Calculated properties

HgCd2Se2Te(010) (Imm2, #44), t_film = 11.1 Å | mBEEF | ionization potential: 5.7 eV
MoTa3(001) (P4/nmm, #129), t_film = 13.0 Å | DFT-r2SCAN | density of states within about 0.2 eV of the Fermi level: 0.749 states/eV per atom
Ag5Pd6Mg(010) (Cmmm, #65), t_film = 12.0 Å | MS0 (remark: doubtful: it includes the strain energy of another functional's geometry) | surface energy: 1.3 J/m²
Sn4In4Au3Ag (P-43m, #215) | MACE-MPA-0 (machine-learned potential) | volume: 26 Å³ per atom
TmNaS2 (R-3m, #166) | DFT-PBEsol | lattice constant a: 3.908 Å | lattice constant c: 19.60 Å [lab value: a = 3.916, c = 19.767 Å (diffraction)]
ZnHgCd2Se4 (Amm2, #38), substitutional Sb impurity at the Cd site (Sb_Cd), 1/8 substitution | DFT-HSE06 (remark: doubtful: it includes the strain energy of another functional's geometry) | substitution energy: 2.9 eV
LaAs5 (P21/m, #11) | DFT-r2SCAN | lattice constant a: 4.906 Å | lattice constant b: 10.42 Å | lattice constant c: 6.023 Å
BiSbTe2Se, neutral Se-on-Te antisite defect (Se_Te) (site 1 of 4) in a sheet, 20 atoms/cell | LAK (remark: doubtful) | ionization potential: 5.6 eV
Ni2CoTi2Si10 (R-3m, #166), neutral Si vacancy (V_Si) (next to 1 Co, 3 Ni and 6 Si), 45-atom simulation cell, with respect to the elemental phases | GAM (remark: doubtful: it includes the strain energy of another functional's geometry) | defect formation energy: 2.2 eV
In3Sn (I4/mmm) | MACE-MPA-0 (machine-learned potential) (remark: doubtful: it relaxed to a cell whose proportions differ from the given one's by over 8%; without LO-TO splitting) | top optical phonon: 105 cm⁻¹
MoV2S6 (C2/m, #12), 2D slab, 1L | r2SCAN+D3(BJ) | mean distance to the nearest neighbour: 2.310 Å | height between the outermost atoms: 3.147 Å | lattice constant a: 3.186 Å | lattice constant b: 16.63 Å
PtPdGe (P4/nmm, #129) | DFT-PBEsol | volume: 16 Å³ per atom
Sr4As2Te (I41/amd, #141) | DFT-r2SCAN | lattice constant a: 9.382 Å | lattice constant c: 13.24 Å
AlGa4P3Sb2(010) (Cm, #8), t_film = 8.1 Å | DFT-HSE06 | surface energy: 0.6 J/m²
PtV2Te6, neutral Pt-on-V antisite in a sheet, 27-atom cell | DFT-PBEsol | work function: 4.8 eV
Zr6N5 (C2/m), (110) surface, 13.9 Å film | r2SCAN+SOC (remark: doubtful: it includes the strain energy of another functional's geometry) | surface energy: 2.3 J/m²
SrRbCl3(100) (Pnma, #62), t_film = 7.9 Å | DFT-PBEsol | surface energy: 0.3 J/m²
Mo2CrMn3 (R-3m), V substituting for Mo, 1 in 8 | DFT-r2SCAN (remark: doubtful) | lattice constant a: 4.888 Å | lattice constant c: 11.43 Å | mean distance from the doped site to its 16 nearest neighbours: 2.840 Å | change in volume per atom: 6.619 %
Ga6NiLa2(110) (Fm-3m, #225), t_film = 12.5 Å | DFT-HSE06 | density of states within about 0.2 eV of the Fermi level: 0.409 states/eV per atom
Ni5SiSe2 (I4/mmm, #139), 2D slab, 1L | r2SCAN+D3(BJ) | mean distance to the nearest neighbour: 2.347 Å | height between the outermost atoms: 6.357 Å | lattice constant a: 3.526 Å
AlAgPdHf(110) (F-43m, #216), t_film = 11.4 Å | optB86b-vdW | work function: 4.3 eV
HgCdZn2Te4 (I-42m, #121) | Stillinger-Weber (force field) | elastic constant C44: 19.74 GPa | highest zone-centre vibration of the computed cell: 260.9 cm⁻¹ | Poisson's ratio (Hill average): 0.329 | longitudinal speed of sound in a polycrystal: 3.352 km/s | transverse speed of sound in a polycrystal: 1.691 km/s | elastic Debye temperature: 179.7 K
BiInTl2Br6 (R3, #146), neutral O interstitial (O_i), 30 atoms/cell | DFT-r2SCAN | theoretical widest gap near the Fermi level: 1.507 eV | theoretical gap between filled and empty levels: 1.507 eV
Sr2FeTaO6 (P21/c) | DFT-HSE06 (remark: not the ground state) | theoretical band gap: 3.0 eV [lab value: Sr2FeTaO6 (alloy, Pnma): band gap 2.08 eV (nanostructure, diffuse reflectance)]
SnGa2Sc5 (Fmmm, #69), substitutional Zn impurity at the Sn site (Zn_Sn), 1/4 substitution | r2SCAN+rVV10 | substitution energy: 1.7 eV
MAX-phase GaV2C, substitutional Ir impurity at the Ga site (Ir_Ga), 25% Ir substitution | DFT-PBEsol | density of states within about 0.4 eV of the Fermi level: 0.541 states/eV per atom
GaSc4C2Sb(11-20) (P-6m2, #187), t_film = 5.0 Å | DFT-PBEsol | theoretical band gap: 0.0 eV
CaRuRhC2 (I-4m2), (100) surface, 3.7 Å film | DFT-r2SCAN | surface energy: 1.3 J/m²
InAu2Ni (P4/mmm, #123), substitutional Pt impurity at the Au site (Pt_Au), 1/16 substitution | DFT-r2SCAN | lattice constant a: 4.038 Å | lattice constant c: 4.008 Å | mean distance from the doped site to its 12 nearest neighbours: 2.826 Å | change in volume per atom: -0.581 %
NbRbCl6(11-20) (R-3, #148), t_film = 9.4 Å | MS0 | ionization potential: 7.8 eV
Cr3NaO8 (C2/m, #12) | DFT-r2SCAN | lattice constant a: 8.450 Å | lattice constant b: 5.461 Å | lattice constant c: 6.792 Å [lab value: a = 8.496, b = 5.476, c = 6.799 Å (X-ray powder diffraction, on the paper's own axes)]
Mg4As3P5 (P1) | GLLB-SC (remark: doubtful) | hole mass (harmonic mean over directions): 1.018 m_e